DFT results

We ran DFT (PBE) on tetragonal LaIrGe3 (space group I4mm, #107) and found that its a-axis lattice constant is 4.474 angstrom, its unit cell dimension c is 10.17 angstrom, its calculated density is 8.954 g/cm^3, its mean nearest-neighbour distance is 2.610 angstrom, its min. Ir–1NN distance is 2.420 angstrom and its largest Ir–ligand distance in the first coordination shell is 2.475 angstrom. In the lab, it shows a = 4.434 Å (single crystal, 300 K, single-crystal X-ray diffraction).